DFT results

1. RbKZn2P2 [P-3m1]: M06-SX calculated smallest direct gap 1.394 eV
2. ordered Sc<sub>0.5</sub>Ga<sub>0.25</sub>Al<sub>0.25</sub>N [C2/m, monoclinic], under an applied pressure of 8 GPa: MS0 calculated smallest direct gap 2.134 eV
3. NaCd<sub>2</sub>AlS<sub>4</sub> [I-42m, tetragonal], at the lattice parameters of AgCd<sub>2</sub>AlS<sub>4</sub>: HSE06 calculated smallest direct gap 3.384 eV
4. hafnium oxysulfide [P4/nmm, tetragonal]: HSE06 calculated smallest direct gap 1.955 eV
5. TlCl<sub>2</sub>Br [Cm, monoclinic], under an applied pressure of 4.5 GPa: HSE06+D3 calculated smallest direct gap 2.933 eV
6. GeSi<sub>2</sub> [P-3m1, trigonal], +0.5% biaxial strain parallel to (0001): GW (G₀W₀@HSE06) calculated smallest direct gap 2.036 eV
7. Ba<sub>2</sub>BiNbO<sub>6</sub> [R-3, rhombohedral]: MS1 calculated smallest direct gap 2.360 eV [measured: Ba2BiNbO6 (double perovskite, R-3): smallest direct gap 3.24 eV (film, UV-vis transmission and reflection)]
8. ordered Mg<sub>0.5</sub>Cd<sub>0.5</sub>GeP<sub>1.5</sub>As<sub>0.5</sub> [P1, triclinic], +1.5% [010] uniaxial strain: PBEsol calculated smallest direct gap 0.994 eV
9. SnBi<sub>4</sub>S<sub>7</sub> [P-3m1, trigonal], uniaxial strain ∥ [11-20]: +2.4%, transverse dimensions constant: r2SCAN+SOC calculated smallest direct gap 0.391 eV
10. MgHfN2 [R-3m], -1% uniaxial strain along [0001]: HSE06 calculated smallest direct gap 3.159 eV
11. Cu<sub>2</sub>CdGeSeTe<sub>3</sub> [Cm, monoclinic], -0.75% biaxial strain parallel to (001): HSE06 calculated smallest direct gap 0.734 eV, energy relative to the unstrained structure 0.626 meV atom⁻¹, direction-averaged in-plane stress σ<sub>ip</sub> (positive for tension) -0.489 GPa
12. LiNaMoSe<sub>4</sub> [I-4, tetragonal]: LDA calculated smallest direct gap 1.244 eV
13. SrMg<sub>2</sub>PAs [P3m1, trigonal], at the lattice parameters of CaMg<sub>2</sub>PAs: HSE06 calculated smallest direct gap 2.926 eV
14. Ga3AlP2As2 [Fmm2], +5.4% shear strain between [010] and [001]: r2SCAN+D3(BJ)-ATM calculated smallest direct gap 1.524 eV
15. Pb<sub>7</sub>S<sub>3</sub>Se<sub>4</sub> [R3m, rhombohedral]: PBEsol0 calculated smallest direct gap 1.091 eV
16. As2Se3 [P-3m1], +1.6% biaxial strain in the (0001) plane: B1WC calculated smallest direct gap 1.087 eV [measured: unstrained As2Se3 (phase not stated): smallest direct gap 2.2 eV (single crystal, optical absorption and photoconduction)]
17. scandium oxide [Pbcn, orthorhombic], at the lattice parameters of In<sub>2</sub>O<sub>3</sub>: DD-r2SCANH calculated smallest direct gap 6.143 eV [measured: unstrained Sc2O3 (Ia-3): band gap 6.0 eV (approximate)]
18. Mg3Zn3S4Se2 [P4mm]: HSE12 calculated smallest direct gap 2.130 eV
19. YInSe<sub>2</sub> [R-3m, rhombohedral]: LDA calculated smallest direct gap 1.289 eV
20. ordered Mg<sub>0.5</sub>Cd<sub>0.5</sub>Se [P-4m2, tetragonal]: SCAN calculated smallest direct gap 1.828 eV
21. Cs2HfF6 [Fm-3m]: HSE06 calculated smallest direct gap 9.297 eV
22. AcAgOSe [P4/nmm], +1.5% biaxial strain in the (110) plane: HSE06 calculated smallest direct gap 1.920 eV
23. Li6S2Se [I4/mmm]: mTASK calculated smallest direct gap 5.651 eV
24. ZnCu<sub>2</sub>SnTe<sub>3</sub>Se [Cm, monoclinic]: HSE06 (remark: doubtful) calculated smallest direct gap 0.567 eV
25. Al5As2Sb3 [I-4m2], on the lattice of Ga5As2Sb3: r2SCAN calculated smallest direct gap 1.373 eV
26. K<sub>2</sub>CdGeTe<sub>4</sub> [I-4, tetragonal]: HSE06 calculated smallest direct gap 2.049 eV, m<sub>h</sub>* (harmonic average over directions) 0.583 m_e
27. Ba<sub>2</sub>HfSe<sub>4</sub> [I4/mmm, tetragonal]: PBEsol calculated smallest direct gap 0.515 eV
28. Be2Zn3CdSe2Te4 [C2]: PBEsol0 calculated smallest direct gap 2.653 eV
29. GaBF<sub>4</sub> [I-42m, tetragonal]: HSE06 calculated smallest direct gap 6.380 eV
30. Hg<sub>3</sub>Se<sub>2</sub>Te [C2, monoclinic]: evGW0@PBEsol calculated smallest direct gap 0.934 eV
31. CaPbO<sub>2</sub>S [P4mm, tetragonal], at the lattice parameters of CaSnO<sub>2</sub>S: LDA (remark: doubtful: the gap is so narrow that the bands may be crossed or inverted) calculated smallest direct gap 0.051 eV
32. 4H-silicon carbide [P6<sub>3</sub>mc, hexagonal], -3.6% biaxial strain parallel to (0001): r2SCAN calculated smallest direct gap 3.613 eV [measured: unstrained SiC (3C, F-43m): smallest direct gap 6.0 eV (298 K)]